Computed values

FeSi2 in P4/mmm, -2.4% biaxial strain in the (001) plane; HSE06 hybrid DFT; DOS within ~0.2 eV of EF 0.269 states/eV per atom; average electron speed at the Fermi level 3.289 10⁵ m/s; strain energy per atom 21.28 meV atom⁻¹; mean in-plane normal stress in the tension-positive convention -12.51 GPa
Mg3CdSTe3 in #160; PBEsol+U+SOC (remark: without LO-TO splitting); ω_max(Γ) 299 1/cm
SrRhSn in P4/nmm; r2SCAN meta-GGA; Drude ħω_p (rms average over x, y and z) 3.352 eV; free-carrier plasma energy in the ab plane 3.489 eV; unscreened plasma frequency along c 3.061 eV; orientation-averaged ρλ product 19.09 10⁻¹⁶ Ω m²; (ρλ)_ab 17.04 10⁻¹⁶ Ω m²; ρ0 × λ (∥ c) 25.16 10⁻¹⁶ Ω m²
In2ZnCu2Se4S in #8; PET-OMat-S (machine-learned potential); atomic volume 24 Å3/atom
Sr3NF3 in #11, on the lattice of Ba3NF3; GGA-PBEsol; calculated Eg^dir 1.604 eV
Al2NiSc in #63; GGA-PBEsol; Debye temperature from elastic constants 535.0 K
kesterite-type CZTSe; r2SCAN meta-GGA (remark: without LO-TO splitting); ω_max(Γ) 225 1/cm; vs experiment: highest zone-centre phonon 236 cm⁻¹ (powder, Raman)
HgCdSTe in #160, -3.6% biaxial strain in the (10-10) plane, other dimensions held; rev-vdW-DF2; strain energy per atom 25.65 meV atom⁻¹; mean in-plane normal stress in the tension-positive convention -3.957 GPa
AgLuSrSe3 in #63; r2SCAN+D3(BJ)-ATM; CBM effective mass 0.61 m0
Zn4AuPd3 in #123; LDA+SOC (remark: doubtful: it includes the strain energy of another functional's geometry); ΔHf -0.5 eV per atom
Al2GaPSb2 in #156, +1.2% biaxial strain in the (0001) plane; PET-OMAD-S (machine-learned potential); Tr(κL)/3 at 300 K 14.25 W/m-K; phonon thermal conductivity perpendicular to the c-axis at 300 K 14.55 W/m-K; c-axis lattice thermal conductivity at 300 K 13.65 W/m-K; Tr(κL)/3 at 300 K with zero isotopic mass variance 14.47 W/m-K
As2SSe2 in R-3m; HSE06+D3(BJ); calculated Eg^dir 0.679 eV
La2AsTe in #166, +0.5% biaxial strain in the (11-20) plane; PET-OMat-S (machine-learned potential); atomic volume 32 Å3/atom
Hf4N in #221, -2.25% uniaxial strain along [001]; r2SCAN meta-GGA; atomic volume 18 Å3/atom
AlNH2 in #156, on the lattice of GaNH2; HSE06+BSE; lowest direct exciton binding energy 1.046 eV; lowest bright exciton energy 5.333 eV; n(589 nm) with excitonic effects 1.943
Pd2ZrSr in #123, -0.5% biaxial strain in the (001) plane; r2SCAN meta-GGA (remark: doubtful: the k-mesh, or the interpolation on it, may be too coarse); lattice parameter c 7.452 Å; mass density 7.402 g/cm^3; strain perpendicular to the (001) plane 0.419 %
PbZrLa in #129; GAM; DOS within ~0.4 eV of EF 1.456 states/eV per atom
Cd5Hg3S8 in P3m1; PET-MAD-S 1.6+D3(BJ) (machine-learned potential); Voigt–Reuss–Hill shear modulus 13.02 GPa; aggregate Young's modulus Y (VRH) 36.46 GPa; elastic stiffness constant C11 80.28 GPa; elastic stiffness constant C12 55.56 GPa; elastic stiffness constant C13 46.30 GPa; elastic stiffness constant C33 90.45 GPa
Zn2HgCd3S6 in #156; GGA-PBEsol; calculated band gap 0.7 eV
Sr2MnO2Cl2 in I4/mmm, -0.8% uniaxial strain along [001]; MS1; net magnetization 0.7 Bohr magnetons per atom
Pb5SnSi2 in #82; r2SCAN+SOC; calculated band gap 0.0 eV
MgHfZnGa in Pmmm, +1.5% biaxial strain in the (010) plane; r2SCAN meta-GGA; first-shell Zn bond distance (max.) 2.994 Å; strain perpendicular to the (010) plane -1.034 %
niobium (Nb) in #70, +1.5% biaxial strain in the (010) plane, other dimensions held; WC; DOS within ~0.2 eV of EF 1.144 states/eV per atom; average electron speed at the Fermi level 5.416 10⁵ m/s
PtSrSeO6 in #149, on the lattice of SrPtWO6; GGA-PBEsol; calculated band gap 1.7 eV
SnGaZn2Pd4 in #123; r2SCAN meta-GGA; ΔHf -0.5 eV per atom
CrRbF6 in #148, -3.6% biaxial strain in the (0001) plane, other dimensions held; MACE-MPA-0 (machine-learned potential) (remark: without LO-TO splitting); ω_max(Γ) 573 1/cm
Zn3CaSr2 in #123; GGA-PBEsol; DOS within ~0.2 eV of EF 0.684 states/eV per atom; Drude ħω_p (rms average over x, y and z) 4.750 eV; free-carrier plasma energy in the ab plane 4.959 eV; unscreened plasma frequency along c 4.303 eV; orientation-averaged ρλ product 14.66 10⁻¹⁶ Ω m²; (ρλ)_ab 13.04 10⁻¹⁶ Ω m²
TaNi2Si2 in I4/mmm; DFT-LDA; lowest Γ-point phonon frequency excluding acoustic modes (imaginary reported as negative) 137.9 1/cm
Al3Co6Cr2V in #71; GGA-PBEsol; mixing enthalpy with respect to Fm-3m CrCo2Al and Fm-3m VCo2Al -9.919 meV atom⁻¹; Poisson's ratio from the Hill-averaged bulk and shear moduli 0.293; polycrystalline longitudinal sound velocity 7.041 km/s; S-wave velocity of the polycrystalline material 3.809 km/s; Debye temperature from elastic constants 563.8 K
BeNaAs in #129; HSE06 hybrid DFT (remark: doubtful); CBM effective mass 0.45 m0
magnesium pyrovanadate (Mg2V2O7) in #2, -1% biaxial strain in the (010) plane; r2SCAN meta-GGA; first-shell O bond distance (max.) 1.811 Å; strain perpendicular to the (010) plane 0.751 %
Cd3LiRbO4 in #8, +1% uniaxial strain along [010], other dimensions held; GGA-PBEsol; calculated Eg^dir 0.776 eV